Task: estimate the DFT (PBEsol) result for ordered GaP$_{0.75}$As$_{0.25}$ in #160.
Answer: second-order elastic constant C$_{33}$ 167.4 GPa, second-order elastic constant C$_{44}$ 44.86 GPa, Poisson's ratio ν$_H$ in the Hill approximation 0.241, calculated Vickers hardness (empirical relation) 7.663 GPa, polycrystalline longitudinal sound velocity 5.759 km/s and transverse elastic wave velocity in the polycrystal 3.366 km/s

Task: estimate the DFT (PBEsol) result for Co2 Sc1 Si2 in #139.
Answer: second-order elastic constant C$_{33}$ 302.6 GPa, second-order elastic constant C$_{44}$ 101.1 GPa, Poisson's ratio ν$_H$ in the Hill approximation 0.262, polycrystalline longitudinal sound velocity 7.410 km/s, transverse elastic wave velocity in the polycrystal 4.210 km/s and Debye characteristic temperature from elastic data 588.8 K

Task: estimate the DFT (PBEsol) result for Ba1 Cd2 P2 in #164.
Answer: second-order elastic constant C$_{33}$ 99.70 GPa, second-order elastic constant C$_{44}$ 31.26 GPa, Poisson's ratio ν$_H$ in the Hill approximation 0.251, polycrystalline longitudinal sound velocity 4.293 km/s, transverse elastic wave velocity in the polycrystal 2.475 km/s and Debye characteristic temperature from elastic data 280.8 K

Q: What does DFT (PBEsol) give for AlB2-type MgB$_2$?
A: The second-order elastic constant C$_{33}$ is 255.6 GPa, the second-order elastic constant C$_{44}$ is 70.50 GPa, the Poisson's ratio ν$_H$ in the Hill approximation is 0.185, the polycrystalline longitudinal sound velocity is 10.83 km/s, the transverse elastic wave velocity in the polycrystal is 6.731 km/s and the Debye characteristic temperature from elastic data is 1044 K.
Experiment gives it a Poisson's ratio of 0.181 (ceramic, resonant ultrasound spectroscopy) and a Debye temperature of 750 K (AlB2 type, calorimetric, specific heat).

Q: What does DFT (PBEsol) give for MgCdS2 in R3m?
A: The second-order elastic constant C$_{33}$ is 93.61 GPa, the second-order elastic constant C$_{44}$ is 15.22 GPa, the Poisson's ratio ν$_H$ in the Hill approximation is 0.365, the polycrystalline longitudinal sound velocity is 4.856 km/s, the transverse elastic wave velocity in the polycrystal is 2.237 km/s and the Debye characteristic temperature from elastic data is 261.4 K.

Task: estimate the DFT (PBEsol) result for akimotoite (MgSiO$_3$) (pressure: 9 GPa).
Answer: second-order elastic constant C$_{33}$ 403.4 GPa, second-order elastic constant C$_{44}$ 122.3 GPa, Poisson's ratio ν$_H$ in the Hill approximation 0.257, polycrystalline longitudinal sound velocity 10.44 km/s, transverse elastic wave velocity in the polycrystal 5.969 km/s and Debye characteristic temperature from elastic data 968.4 K
In experiments on MgSiO3 (akimotoite, R-3) at ambient pressure, the Poisson's ratio is 0.24. In experiments on MgSiO3 (ilmenite, R-3), the transverse speed of sound is 5.9 km/s (298 K, VRH aggregate from single-crystal moduli). In experiments on MgSiO3 (ilmenite, R-3) at ambient pressure, the C33 is 382 GPa (single crystal), the C44 is 106 GPa (single crystal), the longitudinal speed of sound is 10.1 km/s (298 K, isotropic average from elastic moduli) and the Debye temperature is 943 K (from elastic constants, from room-temperature mean sound velocity).

Q: What does DFT (PBEsol) give for 2H delafossite CuInO$_2$?
A: The second-order elastic constant C$_{33}$ is 336.9 GPa, the second-order elastic constant C$_{44}$ is 17.13 GPa, the Poisson's ratio ν$_H$ in the Hill approximation is 0.376, the polycrystalline longitudinal sound velocity is 5.363 km/s, the transverse elastic wave velocity in the polycrystal is 2.393 km/s and the Debye characteristic temperature from elastic data is 336.0 K.

Task: estimate the DFT (PBEsol) result for CdMgSSe in P3m1.
Answer: second-order elastic constant C$_{33}$ 82.53 GPa, second-order elastic constant C$_{44}$ 13.76 GPa, Poisson's ratio ν$_H$ in the Hill approximation 0.368, polycrystalline longitudinal sound velocity 4.309 km/s, transverse elastic wave velocity in the polycrystal 1.969 km/s and Debye characteristic temperature from elastic data 224.8 K

Q: What does DFT (PBE) give for Al1 As3 B2 in #119?
A: The second-order elastic constant C$_{33}$ is 202.1 GPa, the second-order elastic constant C$_{44}$ is 84.06 GPa, the Poisson's ratio ν$_H$ in the Hill approximation is 0.196, the calculated Vickers hardness (empirical relation) is 11.39 GPa, the polycrystalline longitudinal sound velocity is 6.687 km/s and the transverse elastic wave velocity in the polycrystal is 4.113 km/s.

Task: estimate the DFT (PBEsol) result for C3 Nb1 Ta2 in #139.
Answer: second-order elastic constant C$_{33}$ 771.8 GPa, second-order elastic constant C$_{44}$ 186.2 GPa, ħω_p (directional average) 6.992 eV, intraband plasma energy for polarisation parallel to the basal plane 7.981 eV, Drude plasma frequency for light polarized along c 4.392 eV and bulk resistivity × MFP, directional mean 8.830 10⁻¹⁶ Ω m²

Task: estimate the DFT (r2SCAN) result for C1 N2 Nb3 in #139.
Answer: second-order elastic constant C$_{33}$ 580.3 GPa, second-order elastic constant C$_{44}$ 116.8 GPa, ħω_p (directional average) 7.984 eV, intraband plasma energy for polarisation parallel to the basal plane 9.310 eV, Drude plasma frequency for light polarized along c 4.228 eV and bulk resistivity × MFP, directional mean 6.223 10⁻¹⁶ Ω m²

Task: estimate the DFT-LDA result for α-AlH$_3$ (pressure: 1.5 GPa).
Answer: second-order elastic constant C$_{33}$ 139.5 GPa, second-order elastic constant C$_{44}$ 64.44 GPa, Poisson's ratio ν$_H$ in the Hill approximation 0.103, polycrystalline longitudinal sound velocity 8.530 km/s, transverse elastic wave velocity in the polycrystal 5.675 km/s and Debye characteristic temperature from elastic data 943.2 K

Task: estimate the DFT (PBEsol) result for C3 Nb1 Ta1 Ti1 in #107.
Answer: second-order elastic constant C$_{33}$ 686.7 GPa, second-order elastic constant C$_{44}$ 184.7 GPa, ħω_p (directional average) 6.465 eV, intraband plasma energy for polarisation parallel to the basal plane 6.447 eV, Drude plasma frequency for light polarized along c 6.501 eV and bulk resistivity × MFP, directional mean 8.748 10⁻¹⁶ Ω m²

Task: estimate the PBE+D3(BJ) result for 1T-SnS$_2$ (+0.5% (0001) biaxial strain).
Answer: second-order elastic constant C$_{33}$ 29.28 GPa, second-order elastic constant C$_{44}$ 11.67 GPa, strain energy per atom 0.463 meV per atom, mean in-plane stress (negative in compression) 0.698 GPa and Poisson's ratio ν$_H$ in the Hill approximation 0.231
As measured, unstrained SnS2 (2H (also labelled 1T), trigonal berndtite, P-3m1) has a C33 of 39 GPa (single crystal, 295 K, rho*v_L^2 from time-domain Brillouin scattering velocity).

Task: estimate the DFT (PBEsol) result for OsO2 in P42/mnm.
Answer: second-order elastic constant C$_{33}$ 690.4 GPa, second-order elastic constant C$_{44}$ 103.0 GPa and Poisson's ratio ν$_H$ in the Hill approximation 0.364

Q: What does DFT (PBEsol) give for KO3Br in R3m?
A: The second-order elastic constant C$_{33}$ is 23.68 GPa, the second-order elastic constant C$_{44}$ is 16.39 GPa, the Poisson's ratio ν$_H$ in the Hill approximation is 0.221, the polycrystalline longitudinal sound velocity is 3.498 km/s, the transverse elastic wave velocity in the polycrystal is 2.094 km/s and the Debye characteristic temperature from elastic data is 270.1 K.

Task: estimate the DFT (PBEsol) result for YRu2Si2 in I4/mmm.
Answer: second-order elastic constant C$_{33}$ 242.4 GPa, second-order elastic constant C$_{44}$ 75.68 GPa, Poisson's ratio ν$_H$ in the Hill approximation 0.283, polycrystalline longitudinal sound velocity 6.225 km/s, transverse elastic wave velocity in the polycrystal 3.422 km/s and Debye characteristic temperature from elastic data 448.2 K

Task: estimate the DFT (PBEsol) result for In1 N3 Sc2 in #164.
Answer: second-order elastic constant C$_{33}$ 384.5 GPa, second-order elastic constant C$_{44}$ 102.2 GPa, Poisson's ratio ν$_H$ in the Hill approximation 0.244, polycrystalline longitudinal sound velocity 7.916 km/s, transverse elastic wave velocity in the polycrystal 4.609 km/s and Debye characteristic temperature from elastic data 672.1 K

Task: estimate the DFT (PBEsol) result for hexagonal Na3Sb in P63/mmc.
Answer: second-order elastic constant C$_{33}$ 48.66 GPa, second-order elastic constant C$_{44}$ 8.63 GPa, Poisson's ratio ν$_H$ in the Hill approximation 0.242, polycrystalline longitudinal sound velocity 3.710 km/s, transverse elastic wave velocity in the polycrystal 2.165 km/s and Debye characteristic temperature from elastic data 233.1 K

Q: What does DFT (PBEsol) give for rutile GeO$_2$ in #136?
A: The second-order elastic constant C$_{33}$ is 534.3 GPa, the second-order elastic constant C$_{44}$ is 140.9 GPa, the Poisson's ratio ν$_H$ in the Hill approximation is 0.260, the polycrystalline longitudinal sound velocity is 8.113 km/s, the transverse elastic wave velocity in the polycrystal is 4.623 km/s and the Debye characteristic temperature from elastic data is 723.9 K.
As measured, it has a C33 of 599.4 GPa (rutile structure, 298 K), a C44 of 161.5 GPa (rutile structure, 298 K), a Poisson's ratio of 0.256 (rutile, 293 K, Hill average of single-crystal elastic constants, ultrasonic pulse), a longitudinal speed of sound of 8.56 km/s (rutile, 293 K, Hill average of single-crystal elastic constants, ultrasonic pulse), a transverse speed of sound of 4.9 km/s (rutile, 298 K) and a Debye temperature of 773.3 K (rutile, 293 K, from elastic constants, Hill average of single-crystal elastic constants, ultrasonic pulse).

Task: estimate the DFT (PBEsol) result for Al2 In1 N3 in #156.
Answer: second-order elastic constant C$_{33}$ 380.0 GPa, second-order elastic constant C$_{44}$ 68.63 GPa, Poisson's ratio ν$_H$ in the Hill approximation 0.290, calculated Vickers hardness (empirical relation) 12.83 GPa, polycrystalline longitudinal sound velocity 7.695 km/s and transverse elastic wave velocity in the polycrystal 4.188 km/s

Q: What does DFT (PBEsol) give for matlockite-type SrFBr in #129?
A: The second-order elastic constant C$_{33}$ is 51.44 GPa, the second-order elastic constant C$_{44}$ is 28.02 GPa, the Poisson's ratio ν$_H$ in the Hill approximation is 0.280, the polycrystalline longitudinal sound velocity is 3.989 km/s, the transverse elastic wave velocity in the polycrystal is 2.204 km/s and the Debye characteristic temperature from elastic data is 263.9 K.
When it is measured, the C33 is 53.3 GPa.

Q: What does DFT-LDA give for defect chalcopyrite CdAl2Se4 in I-4?
A: The second-order elastic constant C$_{33}$ is 58.63 GPa, the second-order elastic constant C$_{44}$ is 33.01 GPa, the Poisson's ratio ν$_H$ in the Hill approximation is 0.273, the polycrystalline longitudinal sound velocity is 3.869 km/s, the transverse elastic wave velocity in the polycrystal is 2.162 km/s and the Debye characteristic temperature from elastic data is 247.3 K.

Q: What does DFT (PBEsol) give for Ag1 La1 Pb2 in #129?
A: The second-order elastic constant C$_{33}$ is 79.59 GPa, the second-order elastic constant C$_{44}$ is 23.34 GPa, the Poisson's ratio ν$_H$ in the Hill approximation is 0.309, the polycrystalline longitudinal sound velocity is 3.018 km/s, the transverse elastic wave velocity in the polycrystal is 1.588 km/s and the Debye characteristic temperature from elastic data is 176.9 K.